DFT results

compound & symmetry & system & expt. & method & remark & calculated energy band gap [eV] \\
\hline
wurtzite cuprous chloride & P6_3mc & - & CuCl (F-43m): band gap = 3.4 eV & r²SCAN & - & 1.00 \\
bismuth oxytelluride & R3m & at p = 6 GPa & - & optB88-vdW & - & 0.41 \\
zinc-blende Si0.5Ge0.5 & - & - & Si0.5Ge0.5 (alloy, amorphous): optical gap = 1.43 eV (film, hydrogenated a-Si,Ge:H, about 50 at.% Ge, magnetron sputtered, Tauc plot) & HSEsol & - & 1.12 \\
In5GaSe5S & P3m1 & - & - & PBE+D3(BJ) & - & 0.25 \\
ordered Ga0.75Al0.25As & P3m1 & uniaxial strain ∥ [0001]: +1.5%, transverse dimensions constant & Ga0.75Al0.25As (alloy, F-43m): band gap = 1.81 eV (film, 300 K, direct, reflectivity) & GGA-PBE & - & 0.29 \\
zinc(II) sulfide & F-43m & at the lattice parameters of ZnSe & unstrained ZnS (zinc-blende, F-43m): band gap = 3.67 eV (298 K, direct, optical absorption) & GGA-PBEsol & - & 1.45 \\
Cd3S2Se & P3m1 & - & - & GGA-PBEsol & - & 0.64 \\
AuSbTeSe & R3m & - & - & GGA-PBEsol & - & 0.00 \\
PbSi7 & R3m & - & - & vdW-DF & - & 0.00 \\
SbSBr & Pnma & - & optical gap = 2.2 eV (approximate, light absorption) & HSE06@PBE & - & 2.34 \\
MoSSe & P3m1 & - & MoSSe (P3m1): optical gap = 1.68 eV (film, 1 layer, photoluminescence) & GFN1-xTB (tight binding) & doubtful: it relaxed to a cell whose proportions differ from the given one's by over 8% & 0.59 \\
AgInAu2Sn & P3m1 & at p = 2 GPa & - & LDA & - & 0.00 \\